Mo3 Ni2 Ru1 Si3 in P3m1, trigonal was studied in SevenNet-l3i5 (machine-learned potential) (remark: without LO-TO splitting), where its highest phonon wavenumber at q = 0 (without LO–TO splitting) equals 382 cm^-1.
As measured, Cl1 Cu3 S3 Te1 (R3m) has a highest zone-centre phonon of 359 cm⁻¹ (powder, Raman). Within SevenNet-0 (machine-learned potential), Cl1 Cu3 S3 Te1 in R3m, rhombohedral (remark: without LO-TO splitting) is found to have a highest phonon wavenumber at q = 0 (without LO–TO splitting) of 314 cm^-1.
Within MACE-MPA-0+D3(BJ) (machine-learned potential), magnesium hafnate in R32, rhombohedral is found to have a lowest optical phonon frequency at Γ (imaginary shown as negative) of 137.1 cm^-1.
Within PET-OMAD-S (machine-learned potential), Cl1 In2 P1 in R-3m, rhombohedral is found to have an elastic constant C44 of 4.62 GPa.
Within GFN1-xTB (tight binding), bulk Janus 3R-MoSSe (uniaxial strain ∥ [11-20]: +2%, transverse dimensions constant) (remark: doubtful) is found to have an average electron effective mass of 0.88 mₑ.
B13 Ge2 in R-3m, rhombohedral was studied in RPBE, where its volume per atom equals 9.5 Å³/atom.
PbHgSe2 in R3m was studied in PBE+D3 (remark: without LO-TO splitting), where its highest phonon wavenumber at q = 0 (without LO–TO splitting) equals 172 cm^-1.
Within SevenNet-l3i5+D3(BJ) (machine-learned potential), In2 N8 Sc5 Y1 in R3m, rhombohedral (+3% [11-20] uniaxial strain) is found to have a strain energy per atom of 9.295 meV atom⁻¹ and a uniaxial stress (tension positive) of 8.123 GPa.